vdW-DF2 predicts that PtSnI6 (space group R3) has a mean atomic volume of 43 Å³/atom.

r2SCAN gives RhBeAl (space group Pnma) a mean atomic volume of 12 Å³/atom.

r2SCAN gives AlGe2TaO6 (space group R3) a D_calc of 5.12 g/cc, an energy above the lowest-energy combination of other phases of 136 meV atom⁻¹ and an E_coh per atom of 5.97 eV per atom.

r2SCAN gives Ge2ON2 (space group Cmc21) a formation enthalpy of -0.7 eV per atom.

r2SCAN predicts that Pd3Bi2 (space group P-6m2) has a D_calc of 11.71 g/cc, an energy above the lowest-energy combination of other phases of 100 meV atom⁻¹, an E_coh per atom of 3.55 eV per atom and a density of states at the Fermi level of 0.57 per eV per atom.

Experimentally, Ni4B3 (orthorhombic, Pnma) has a formation enthalpy of -179.1 kJ/mol (298 K). PBE predicts that Ni4B3 (space group C2/c) has a formation enthalpy of -0.3 eV per atom.

PBE predicts that LiCuCl2 (space group I-42d) has a D_calc of 2.87 g/cc, an energy above the lowest-energy combination of other phases of 22 meV atom⁻¹ and an E_coh per atom of 3.14 eV per atom.

r2SCAN predicts that Rb3Mn4F12 (space group Im-3m) has a formation enthalpy of -3.0 eV per atom.

PBE gives WB6 (space group C2221) a mean atomic volume of 8 Å³/atom.

r2SCAN gives Hf3PtN (space group P4/nmm) a mean atomic volume of 16 Å³/atom.

PBE gives MnCl3 (space group Fddd) a D_calc of 2.57 g/cc, an energy above the lowest-energy combination of other phases of 6 meV atom⁻¹ and an E_coh per atom of 3.06 eV per atom.

r²SCAN+rVV10 gives LiInSi2Se6 (space group Fdd2) a computed electronic band gap of 2.3 eV.

r2SCAN predicts that C14 YMg2 (space group P63/mmc) has a computed electronic band gap of 0.0 eV.

r2SCAN predicts that PbLa2CuO6 (space group P21/c) has a mean atomic volume of 14 Å³/atom.

r²SCAN+rVV10 gives LaCrTeO6 (space group P-31c) a largest atom-resolved magnetic moment of 2.39 μ_B, a net magnetization of 0.00 T and an E(lowest non-FM order) − E(FM) of -7 meV per magnetic atom.

HSE06 gives Rb2LiLuSb2 (space group P-4m2) a computed electronic band gap of 2.1 eV.

HSEsol predicts that AgHg2InTe4 (space group I-4) has a formation enthalpy of -0.3 eV per atom.

PBE predicts that VReB2 (space group Amm2) has a modulus of rigidity of 202 GPa and a Young's modulus E of 502 GPa.

PBE predicts that USbAs (space group P4/nmm) has a formation enthalpy of -0.5 eV per atom.

r2SCAN predicts that BaMn2ThO6 (space group P4/mmm) has a D_calc of 7.87 g/cc, an energy above the lowest-energy combination of other phases of 81 meV atom⁻¹, an E_coh per atom of 6.02 eV per atom and a density of states at the Fermi level of 0.09 per eV per atom.

PBE gives cubic antiperovskite Mn3ZnC a formation enthalpy of 0.0 eV per atom.

PBE gives BaHf(BO3)2 (space group R-3c) a D_calc of 5.37 g/cc, an energy above the lowest-energy combination of other phases of -33 meV atom⁻¹ and an E_coh per atom of 6.92 eV per atom.

r2SCAN predicts that Ca3N2 (space group Ia-3) has a magnetic moment per atom of 0.0 μB/atom.

r²SCAN+rVV10 gives Th3O4S2 (space group Pnma) a formation enthalpy of -3.6 eV per atom.

PBE predicts that CdAuI3 (space group I4122) has a mean atomic volume of 141 Å³/atom.

In the lab, Sc2Pt (Pnma) shows a volume of 20.24 Å³/atom (diffraction). PBE predicts that Sc2Pt (space group I4/mcm) has a mean atomic volume of 21 Å³/atom.

PBE predicts that Pb2Sb4Te2Se3 (space group R-3m) has a D_calc of 6.73 g/cc, an energy above the lowest-energy combination of other phases of 9 meV atom⁻¹, an E_coh per atom of 2.95 eV per atom and a density of states at the Fermi level of 0.024 per eV per atom.

In the lab, Ga2O3 (C2/m) shows a volume of 10.44 Å³/atom (273 K, diffraction). r2SCAN gives α-Ga2O3 a mean atomic volume of 10 Å³/atom.

r²SCAN+rVV10 gives Mn5Fe2S8 (space group C2) a mean atomic volume of 21 Å³/atom.

r2SCAN predicts that RbB5C (space group I4/mmm) has a modulus of rigidity of 143.2 GPa and a Young's modulus E of 327 GPa.

r²SCAN+U gives KNiO2 (space group C2/m) a mean atomic volume of 17 Å³/atom.

r2SCAN gives CsTeClF6 (space group R3m) a formation enthalpy of -2.2 eV per atom.